Computed values

Q: What does GGA-PBEsol give for Ni2 Ti1 Zr1 in Pm?
A: The mean atomic volume is 14.8 Å^3/atom.

As measured, AlF3 (R-3c) has a volume of 10.92 Å³/atom (diffraction).
Task: estimate the GGA-PBE result for AlF3 in Pm-3m (started as Pm-3m).
Answer: mean atomic volume 12.1 Å^3/atom

Task: estimate the GGA-PBEsol result for B20-type manganese monogermanide.
Answer: mean atomic volume 12.8 Å^3/atom

Q: What does GGA-PBE give for Au6 Cl2 S1 Te1 in C2?
A: The mean atomic volume is 23.9 Å^3/atom.

Task: estimate the PBE+D3(BJ) result for Nb1 S7 Se1 W3 in Cm (+2% [100] uniaxial strain).
Answer: mean atomic volume 18.2 Å^3/atom

Q: What does GGA-PBEsol give for Cd1 Zn2 in P6/mmm?
A: The mean atomic volume is 16.8 Å^3/atom.

Q: What does PET-MAD-S 1.6 (machine-learned potential) give for C1 Nb2 Si1 in Pmmn?
A: The mean atomic volume is 14.0 Å^3/atom.

Task: estimate the GGA-PBE result for Cd1 Mg2 O4 Zn1 in P3m1 (ordered, space group P3m1, 40% unlike pairs).
Answer: mean atomic volume 13.4 Å^3/atom

Q: What does PBE+D3(BJ) give for Mo3 S3 Se5 W1 in P3m1?
A: The mean atomic volume is 18.8 Å^3/atom.

Q: What does GGA-PBEsol give for Ce1 Ni4 Zr1 in F-43m (+3% [111] uniaxial strain)?
A: The mean atomic volume is 14.3 Å^3/atom.

Q: What does rev-vdW-DF2 give for SrCu2Sb2 in P4/nmm (-1% biaxial strain in the (001) plane)?
A: The mean atomic volume is 23.1 Å^3/atom.

Q: What does GGA-PBEsol give for Cr3 Ga1 O1 in Pm-3m?
A: The mean atomic volume is 10.8 Å^3/atom.